Computed values

| Compound | Symmetry | Case | Functional | Result | experimental value |
|---|---|---|---|---|---|
| cubic perovskite monostrontium ruthenate | - | - | PBEsol | density of states within about 0.4 eV of the Fermi level 0.621 states/eV per atom; spin polarisation near the Fermi level 2.76 %; largest spin moment on one atom 0.822 μB | SrRuO3 (Pnma): ordered moment = 1.4 μB (for Ru, at a low temperature, by neutron diffraction, on a powder) |
| NbPd9Al2 | P4/mmm | - | GAM | density of states within about 0.4 eV of the Fermi level 0.449 states/eV per atom | - |
| MgPd2Ag | P4/mmm | neutral antisite silver on the magnesium sublattice, 32-atom cell | r²SCAN+rVV10+SOC | density of states within about 0.4 eV of the Fermi level 0.317 states/eV per atom | - |
| Zr5Si3 | P-31m | - | HSE06 | density of states within about 0.4 eV of the Fermi level 0.365 states/eV per atom | - |
| TaSe3 | P21/m | Pt substituting for Ta (site 2 of 2), 1 in 8 | r²SCAN+rVV10 | density of states within about 0.4 eV of the Fermi level 0.274 states/eV per atom | - |
| Zr3Ti3GeSi2 | P31m | tantalum atom occupying a titanium lattice site, 1 in 9 | optPBE-vdW | density of states within about 0.4 eV of the Fermi level 0.730 states/eV per atom | - |
| NbRhSi | Pnma | neutral missing rhodium atom, 24-atom cell | r²SCAN+SOC | density of states within about 0.4 eV of the Fermi level 0.450 states/eV per atom | - |
| TiCu5 | F-43m | neutral Ti-on-Cu antisite (16-fold site), 24-atom cell | r²SCAN | density of states within about 0.4 eV of the Fermi level 0.833 states/eV per atom | - |
| Mo2GaB | P63/mmc | - | LAK | density of states within about 0.4 eV of the Fermi level 0.404 states/eV per atom | - |
| Ta5W2VC8 | Cm | - | LDA | density of states within about 0.4 eV of the Fermi level 0.358 states/eV per atom | - |
| Y3Ag2Ga | P4/mmm | - | r²SCAN | density of states within about 0.4 eV of the Fermi level 0.642 states/eV per atom | - |
| ScTi3As2 | I4mm | neutral antisite arsenic on the titanium sublattice (5-fold site), 30-atom cell | OFR2 | density of states within about 0.4 eV of the Fermi level 0.845 states/eV per atom | - |
| Ta2W2SSe7 | P3m1 | - | rVV10 | density of states within about 0.4 eV of the Fermi level 0.384 states/eV per atom | - |
| YScZn6 | P4/mmm | neutral antisite yttrium on the scandium sublattice, 32-atom cell | r²SCAN+SOC | density of states within about 0.4 eV of the Fermi level 0.275 states/eV per atom | - |
| Cs2NaVI6 | P-3m1 | - | optPBE-vdW | density of states within about 0.4 eV of the Fermi level 0.421 states/eV per atom; spin polarisation near the Fermi level 96.04 %; largest spin moment on one atom 1.965 μB | - |
| Ti3CN2 | P21/m | germanium atom occupying a carbon lattice site, 1 in 4 | SG4 | density of states within about 0.4 eV of the Fermi level 0.391 states/eV per atom | - |
| HfTi2TaN4 | P3m1 | niobium atom occupying a tantalum lattice site (site 2 of 2), 25% Nb | v2-sregTM | density of states within about 0.4 eV of the Fermi level 0.372 states/eV per atom | - |
| Ir5GaAl4 | P4/mmm | neutral missing aluminum atom (site 2 of 2), 40-atom cell | r²SCAN | density of states within about 0.4 eV of the Fermi level 0.145 states/eV per atom | - |
| MnNi6Cd | P4/mmm | - | r²SCAN | density of states within about 0.4 eV of the Fermi level 0.776 states/eV per atom; spin polarisation near the Fermi level -48.30 %; largest spin moment on one atom 3.602 μB | - |
| Ni3SnSe4 | Amm2 | - | HSE12 | density of states within about 0.4 eV of the Fermi level 0.559 states/eV per atom | - |
| HfCu4Zn | F-43m | Ti substituting for Hf, 1 in 4 | r²SCAN+SOC | density of states within about 0.4 eV of the Fermi level 0.327 states/eV per atom | - |
| rutile-type ruthenia | - | cobalt atom occupying a ruthenium lattice site, 25% Co | AM05 | density of states within about 0.4 eV of the Fermi level 0.600 states/eV per atom | - |
| Hf3Ru2Ga | P4/mmm | - | r²SCAN+SOC | density of states within about 0.4 eV of the Fermi level 0.582 states/eV per atom | - |
| Hf8C4N | R-3m | silicon atom occupying a carbon lattice site (site 1 of 2), 1 in 8 | vdW-DF3-opt1 | density of states within about 0.4 eV of the Fermi level 0.383 states/eV per atom | - |